γ-dimagnesium silicate by r²SCAN => shear modulus 131 GPa, Young's modulus 321 GPa; vs observed: shear modulus 119 GPa (ringwoodite, anhydrous); Mg2SiO4 (Pnma): Young's modulus 198 GPa (296 K, from the bulk modulus and Poisson's ratio measured by Chung)
Sr4Zn3Si3O13 (P-43n) by r²SCAN => shear modulus 16 GPa, Young's modulus 46 GPa
bismuth scandium oxide (C2/c) by r2SCAN+rVV10 => shear modulus 64 GPa, Young's modulus 160 GPa
Sc4ZrN4 (I4/m) by r²SCAN => shear modulus 125 GPa, Young's modulus 303 GPa
Ni2Zn2Ge (P-3m1) by r²SCAN => shear modulus 62 GPa, Young's modulus 161 GPa
Y3ThGe3 (R3c) by r²SCAN => shear modulus 38 GPa, Young's modulus 97 GPa
CaMg2Cl6 (P-31m) by r²SCAN => shear modulus 19 GPa, Young's modulus 50 GPa
cadmium phosphorus triselenide (R-3) by r2SCAN+rVV10 => shear modulus 16.2 GPa, Young's modulus 40.7 GPa